DFT results

When cadmium incorporated on the indium sublattice in MnIn2TeO8 (Cmmm) (1 in 4) is calculated with PBEsol+SOC, the computed gap between filled and empty levels is 0.000 eV.
We ran HSE on zinc incorporated on the aluminum sublattice (site 1 of 3) in Al5GaAs6 (C222) (1 in 10) and found that its computed widest gap near the Fermi level is 1.884 eV and its computed gap between filled and empty levels is 0.000 eV.
When indium incorporated on the tin sublattice in SnAg2BaSe3Te (P1) (1 in 4) is calculated with PET-OMat-S (machine-learned potential), the substitution energy is -0.16 eV.
We ran PET-OMat-S (machine-learned potential) on a neutral missing selenium atom (site 1 of 3) in ordered GaTe0.125Se0.375S0.5 (Pm) (32-atom cell, from the pure elements) (remark: doubtful: it includes the strain energy of another functional's geometry) and found that its defect formation energy is 2.54 eV.
We ran r2SCAN+rVV10 on Bi2Ni(110) (Pa-3) (4.6 Å film) and found that its work function is 4.21 eV.
We ran HSE on Mn3Ge (R-3m) and found that its density of states within about 0.4 eV of the Fermi level is 0.546 states/eV per atom, its spin polarisation near the Fermi level is -59.33 % and its largest spin moment on one atom is 4.389 μB. Experimentally, Mn3Ge (P63/mmc) has an ordered moment of 2.5 μB (for Mn, roughly, at 100 K, by neutron diffraction, on a powder).
We ran HISS on manganese incorporated on the vanadium sublattice (site 1 of 2) in Cr5V3 (Cmmm) (1 in 12) and found that its density of states within about 0.4 eV of the Fermi level is 0.462 states/eV per atom.
We ran HSE on a neutral Cd-on-Hg antisite in CdHgS2 (I-42d) (32-atom cell) and found that its computed widest gap near the Fermi level is 1.335 eV and its computed gap between filled and empty levels is 1.335 eV.
When PtHfGe(001) (Pnma) (11.5 Å film) is calculated with r2SCAN+rVV10, the surface energy is 2.44 J/m².
We ran MS-B86bl on a sheet of InGaTe2 (P-3m1) (1 layer) (remark: doubtful) and found that its ionization potential is 5.37 eV.
When Ti2Nb4N3 (Cm) is calculated with HSE, the density of states within about 0.4 eV of the Fermi level is 0.285 states/eV per atom.
When ordered Sb2Se0.5Te2.5(100) (Imm2) (6.5 Å film) is calculated with r2SCAN+D4, the computed band gap is 0.00 eV.